DFT results

DFT (PBEsol) gives Cr1 O6 Sr2 Ta1 in I4/m, No. 87 (remark: not the ground state) a largest spin moment on one atom of 2.642 μB and a median energy of the optical transitions of 6.357 eV.

r²SCAN+rVV10 predicts that Ni2 O4 Si1 in Fd-3m, No. 227 ((001)-plane biaxial strain: +3%) has a largest spin moment on one atom of 1.670 μB. When Ni2 O4 Si1 (Pnma) is measured, the ordered moment is 2.08 μB (for Ni, the larger of two sites' moments, at 2 K, by neutron diffraction, on a powder).

HSEsol gives CsUAuTe3 in Cmcm a largest spin moment on one atom of 2.050 μB.

hybrid DFT (HSE06) predicts that SnVF5 in Immm (spins alternating (110) planes) has a largest spin moment on one atom of 1.637 μB.

hybrid DFT (HSE06) predicts that Sr2RuMnO6 in P4/mcc has a largest spin moment on one atom of 3.250 μB.

vdW-DF-cx predicts that Mn2 Rh1 Se4 in C2/m, No. 12 (↑↑ spin arrangement) has a largest spin moment on one atom of 2.794 μB.

AM05 gives Al1 Co4 Ti5 in P4/mmm, No. 123 a largest spin moment on one atom of 0.488 μB.

hybrid DFT (HSE06) predicts that Bi2 Fe1 O6 in Pnnm, No. 58 (P = 10 GPa) has a largest spin moment on one atom of 1.061 μB.

hybrid DFT (HSE06) predicts that zircon GdVO4 (under uniaxial strain of -0.8% in the [001] direction) has a largest spin moment on one atom of 6.843 μB.

MS0 gives Br6 K1 Mo1 in R-3m, No. 166 (at the lattice parameters of RbMoBr6) a largest spin moment on one atom of 0.932 μB.

hybrid DFT (HSE06) gives Fe2 O9 Sr3 Ti1 in P4/mmm, No. 123 (under uniaxial strain of -0.8% in the [110] direction) a largest spin moment on one atom of 3.684 μB.

hybrid DFT (HSE06) predicts that Ca3 Fe2 O9 Ru1 in P4/mmm, No. 123 has a largest spin moment on one atom of 3.773 μB.

DFT (r2SCAN) predicts that O8 U3 in P-62m, No. 189 has a largest spin moment on one atom of 0.593 μB and an energy relative to the Cmmm structure of 0.89 meV/atom.

DFT (r2SCAN) gives RbIrSbO6 in P312 (+3.6% shear strain between [11-20] and [0001]) a largest spin moment on one atom of 1.519 μB, an energy relative to the unstrained cell of 0.943 meV/atom and a shear stress of 0.470 GPa.

hybrid DFT (HSE06) gives Ba2PrRuO6 in P4/mmm a largest spin moment on one atom of 1.499 μB. Experimentally, Ba2PrRuO6 (P21/c) has an ordered moment of 2.2 μB (for Pr, give or take 0.1, at 7 K, by neutron diffraction).

DFT (PBEsol) predicts that F6 Ni1 Pd1 in R-3, No. 148 (spiral magnetic structure, 90° turn angle) has a largest spin moment on one atom of 1.503 μB and an energy relative to the parallel start of 9.485 meV per Ni atom.